- HgBeS2 in I-42d: derived from HSE06, and from the study of doping limits (r²SCAN, against HSE06's band edges) separation of the n-type and p-type Fermi-level pinning energies 1.94 eV
- monoclinic Si4N5 in C2/m: DFT (r2SCAN) volume 11 Å³/atom
- NaGdI4 in P2/m: PBEsol ΔSCF, scaled to measurement estimated energy of the first Ce³⁺ 4f–5d absorption band 3.09 eV
- cubic Ag3NbS4 in P-43m: the study of doping limits (r²SCAN+rVV10, against HSE06's band edges) VBM-referenced Fermi energy at the hole-doping limit 0.16 eV, n-type pinning energy below the CBM 0.87 eV, lesser of the p-type doping limit above E_V and the n-type doping limit below E_C 0.16 eV
- 2H-aluminum phosphide: DFT (r2SCAN) ρ_calc 2.34 g cm⁻³, formation energy with respect to competing phases 5 meV/atom, cohesive energy E_c 4.23 eV atom⁻¹; vs measured: AlP (F-43m): cohesive energy = 198 kcal/mol; AlP (zincblende, F-43m): density = 2.401 g/cm³
- AgRe8Te8Se8Cl31 in P1: HSE06+D3 ρ_calc 4.90 g cm⁻³
- rhombohedral Tl2Ba2O3 in R-3m: r²SCAN+rVV10 bulk modulus B_0 44 GPa
- tetragonal WPt3(213) slab in I4/mmm: DFT (r2SCAN) surface energy γ 2.4 J/m2
- cubic Ir2MnGa in Fm-3m: DFT (r2SCAN) ρ_calc 15.25 g cm⁻³, formation energy with respect to competing phases -20 meV/atom, cohesive energy E_c 5.56 eV atom⁻¹, density of states at the Fermi energy 0.28 per eV per atom
- tetragonal MgZn4Te5 in I-4: r²SCAN+rVV10 donor level depth E_C − E_D (hydrogenic model) 20.5 meV, effective donor Bohr radius a_D 36.5 Å, static dielectric constant for point-charge screening 9.6
- Ba5AgSi2O in I4/mcm: r²SCAN+rVV10 volume 33 Å³/atom
- MgAu14Ga in P4/mmm: DFT (r2SCAN) net magnetization 0.0 μB per atom
- Co9GeSi2 in Pmmn: DFT (r2SCAN) ρ_calc 8.39 g cm⁻³, formation energy with respect to competing phases 11 meV/atom, cohesive energy E_c 4.81 eV atom⁻¹, density of states at the Fermi energy 0.53 per eV per atom
- wurtzite GaAs in P63mc, gap: HSE06, wavelength: 589, thickness: 500: an independent-particle absorption spectrum (r²SCAN, shifted to HSE06's gap) theoretical optical absorption edge minus bandgap 0.12 eV, refractive index at 589 nm 3.59, birefringence (λ = 589 nm) 0.097; vs measured: GaAs (F-43m): refractive index = 3.4 (at 1360 nm)
- SrMgO2 in P4/mmm: r²SCAN+U net magnetization 0.0 μB per atom
- tetragonal Nb4WReB4(121) slab in P4/m: DFT (r2SCAN) WF 4.3 eV
- orthorhombic CaY14HfON15 in Pmma: r²SCAN+rVV10 E_f -2.1 eV atom⁻¹
- orthorhombic MgSnS2 in Pnma: HSE06+D3 theoretical band gap E_g 2.6 eV
- tetragonal InReN2 in I-42d: DFT (r2SCAN) net magnetization 0.0 μB per atom
- tetragonal NaCuIn2S4 in I-42m: DFT (PBEsol) ρ_calc 3.96 g cm⁻³, formation energy with respect to competing phases 59 meV/atom
- tetragonal Fe4Pt3Au in P4/mmm: DFT (r2SCAN) largest atom-resolved magnetic moment 3.26 μ_B, saturation magnetisation μ_0M_s 1.43 T, unsigned degree of spin polarisation at E_F 53 %, E(lowest non-FM order) − E(FM) 43 meV per magnetic atom
- triclinic LiCa7Fe8Te8O48 in P1: r²SCAN+U (remark: the magnetic order is undecided) largest atom-resolved magnetic moment 3.39 μ_B, saturation magnetisation μ_0M_s 0.40 T, E(lowest non-FM order) − E(FM) 0.0 meV per magnetic atom
- orthorhombic Mn3SnBi in Pnma: r²SCAN+rVV10 net magnetization 0.0 μB per atom
- haydeeite (Cu3Mg(OH)6Cl2): r²SCAN+U+rVV10 (remark: the magnetic order is undecided) largest atom-resolved magnetic moment 0.72 μ_B, saturation magnetisation μ_0M_s 0.18 T, E(lowest non-FM order) − E(FM) 0.0 meV per magnetic atom
- Na2Zn11S12 in P42/nmc: r²SCAN+rVV10 G-modulus 34 GPa, Young modulus 89 GPa
- rhombohedral ZnNiF6(01-12) slab in R-3: r²SCAN+rVV10 semi-local DFT ionization potential (IP) 10.19 eV, electron affinity (semilocal DFT) 8.28 eV
- cubic Cu24Al7Sn in Pm-3m: DFT (r2SCAN) net magnetization 0.0 μB per atom
- GdAg14Cd6InSn6Te14Se14 in P1: r²SCAN+rVV10 ρ_calc 5.98 g cm⁻³, formation energy with respect to competing phases 74 meV/atom, cohesive energy E_c 3.08 eV atom⁻¹
- Pd11Ge2Te2 in Fd-3m: r²SCAN+rVV10 volume 16 Å³/atom
- rhombohedral Sr3Bi2O6 in R-3: DFT (r2SCAN) ρ_calc 6.41 g cm⁻³, formation energy with respect to competing phases 54 meV/atom, cohesive energy E_c 4.68 eV atom⁻¹
- rhombohedral PdZr8As3Te9 in R-3m: DFT (r2SCAN) ρ_calc 6.79 g cm⁻³, cohesive energy E_c 4.82 eV atom⁻¹, density of states at the Fermi energy 0.614 per eV per atom
- triclinic FrLi3Al8Sb4Te8 in P1: r²SCAN+D4 net magnetization 0.0 μB per atom